At the PBE level, a sheet of MnP2SnS6 shows a maximum spin magnetic moment on a single atom of 4.056 Bohr magnetons.

At the HSE03 level, a sheet of GeCrTe3 shows a maximum spin magnetic moment on a single atom of 3.362 Bohr magnetons.

At the PBEsol level, MoPO5 (space group P4/n) shows a maximum spin magnetic moment on a single atom of 0.816 Bohr magnetons.

At the AM05 level, 4H-BaSrMn2O6 (remark: not the ground state) shows a maximum spin magnetic moment on a single atom of 2.579 Bohr magnetons.

According to r2SCAN, Si replacing P in Na3As-type lithium phosphide (+2% biaxial strain in the (0001) plane, 1/18 doping) has a maximum spin magnetic moment on a single atom of 0.188 Bohr magnetons.

According to r2SCAN+rVV10, a neutral Sn-site vacancy (next to 6 I) in Sn2BrI3 (space group P3m1, trigonal) (supercell size: 24 atoms) has a maximum spin magnetic moment on a single atom of 0.142 Bohr magnetons.

According to PBE+D3(BJ), S substituting for I (site 1 of 2) in 4H-CdI2 (space group P63mc) (1 in 16) has a maximum spin magnetic moment on a single atom of 0.260 Bohr magnetons.

As measured, Sr2CuTeO6 (I4/m) has an ordered moment of 0.69 μB (tetragonal double perovskite, powder, for Cu, 1.5 K, neutron diffraction). At the PBE level, double perovskite strontium copper tellurate (remark: doubtful) shows a maximum spin magnetic moment on a single atom of 0.000 Bohr magnetons.